First-principles data

r2SCAN+rVV10 predicts that InCuTe2 in I-42d has a volume of 30 Å^3/atom. In the lab, InCuTe2 (I-42d) shows a volume of 29.33 Å³/atom (diffraction).

r2SCAN+rVV10 predicts that MgCdGe2As4 in I-4 has a volume of 25 Å^3/atom.

DFT-r2SCAN predicts that AlAcO3 in Pm-3m has a magnetic moment per atom of 0.0 μB per atom.

DFT-r2SCAN predicts that the (210) surface of KAlH4 in Pnma has a valence band maximum below the vacuum level of 6.8 eV.